{"formula": "CoZnTi4N2", "sg": "Amm2", "case": "-2.4% biaxial strain in the (010) plane", "xc": "HSE06", "calculated bandgap [eV]": 0.00}
{"formula": "Cu2AlBS4", "sg": "I-4", "case": "+1.6% biaxial strain in the (001) plane", "xc": "HSE06", "calculated bandgap [eV]": 2.94}
{"formula": "Al4PN2Sb", "sg": "P-4m2", "xc": "HSE06", "calculated bandgap [eV]": 0.00}
{"formula": "ordered Hf0.5Zr0.5RuSb", "sg": "P-4m2", "xc": "HSEsol", "calculated bandgap [eV]": 0.00}
{"formula": "LaAcNa2Se4", "sg": "P2/m", "xc": "HSE06", "calculated bandgap [eV]": 2.98}
{"formula": "ZnRhMg4", "sg": "P4/mmm", "xc": "r2SCAN+SOC", "calculated bandgap [eV]": 0.00}
{"formula": "NbHfCN", "sg": "P4/mmm", "xc": "BEEF-vdW", "calculated bandgap [eV]": 0.00}
{"formula": "chalcopyrite SnMgP2", "case": "+2.4% uniaxial strain along [110]", "xc": "HSE06", "calculated bandgap [eV]": 2.00}
{"formula": "GaRhSr", "sg": "P4/nmm", "case": "+1.5% biaxial strain in the (001) plane", "xc": "HISS", "calculated bandgap [eV]": 0.00}
{"formula": "TiSnS3Se", "sg": "Pm", "case": "at 2 GPa", "xc": "r2SCAN+D3(BJ)", "calculated bandgap [eV]": 0.00}
{"formula": "Ti3IrGa5", "sg": "P-62m", "xc": "HSE06", "calculated bandgap [eV]": 0.00}
{"formula": "PdCs2Se2", "sg": "Immm", "xc": "r2SCAN", "calculated bandgap [eV]": 1.10}
{"formula": "Sn2Au2Ba", "sg": "I4/mmm", "case": "on the lattice of BaAu2Ga2", "xc": "HSE06", "calculated bandgap [eV]": 0.00}
{"formula": "Mo2SnS5Se", "sg": "Cm", "xc": "TASK", "calculated bandgap [eV]": 0.00}
{"formula": "LaYGa2Zn2", "sg": "P-3m1", "xc": "HSE06", "calculated bandgap [eV]": 0.00}
{"formula": "NbTiC2", "sg": "R3m", "case": "on the lattice of TiCrC2", "xc": "PBEsol", "calculated bandgap [eV]": 0.00}
{"formula": "AgK3Cl4", "sg": "Cmmm", "xc": "DD-PBE0", "calculated bandgap [eV]": 6.57}
{"formula": "Zn2SnK2Te4", "sg": "C2/m", "xc": "SCAN+rVV10", "calculated bandgap [eV]": 0.57}
{"formula": "CaSr2I6", "sg": "P-62m", "xc": "r2SCANh", "calculated bandgap [eV]": 3.92}
{"formula": "PtZrGe", "sg": "F-43m", "case": "-4.5% biaxial strain in the (001) plane", "xc": "LDA", "calculated bandgap [eV]": 1.03}
{"formula": "ordered ZrS0.5Se0.5Te", "sg": "P3m1", "case": "on the lattice of Mo2SSeTe2", "xc": "N12-SX", "calculated bandgap [eV]": 0.00}
{"formula": "CdNaPSe4", "sg": "I-4", "case": "on the lattice of NaCdPS4", "xc": "HSE06", "calculated bandgap [eV]": 2.81}
{"formula": "Cd2ZnSeTe2", "sg": "I-4m2", "case": "+2.4% shear strain between [001] and [100]", "xc": "PBEsol", "calculated bandgap [eV]": 0.55}
{"formula": "ordered In0.25Al0.75P0.5As0.5", "sg": "Pmm2", "case": "on the lattice of GaAl3P2As2", "xc": "GW (G0W0@r2SCAN)", "calculated bandgap [eV]": 1.99}
{"formula": "ZnHg2Se2Te", "sg": "I-4m2", "xc": "HSEsol", "calculated bandgap [eV]": 0.18}
{"formula": "ordered In0.5Ga0.5N", "sg": "P-4m2", "case": "+1% biaxial strain in the (100) plane", "xc": "HSE06", "calculated bandgap [eV]": 1.25, "measured": "In0.5Ga0.5N (alloy, wurtzite, P63mc): band gap = 1.75 eV (film, 295 K, optical absorption)"}
{"formula": "GaSeH", "sg": "P1", "xc": "HSE06+D3(BJ)", "calculated bandgap [eV]": 2.81}
{"formula": "Zn3Mg3S2Se2Te2", "sg": "P1", "xc": "B1WC", "calculated bandgap [eV]": 2.24}
{"formula": "MgLiSb", "sg": "P63mc", "xc": "r2SCAN", "calculated bandgap [eV]": 1.51}
{"formula": "KBe2BO3F2", "sg": "R32", "case": "-2.25% biaxial strain in the (10-10) plane, other dimensions held", "xc": "MN12-SX", "calculated bandgap [eV]": 7.88, "measured": "unstrained KBe2BO3F2 (R32): optical gap = 8.43 eV (UV absorption edge)"}
{"formula": "CsKBrI", "sg": "R3m", "xc": "HSE06", "calculated bandgap [eV]": 4.78}
{"formula": "Cs2SrMnI5Br", "sg": "I4mm", "xc": "HSE06", "calculated bandgap [eV]": 3.79}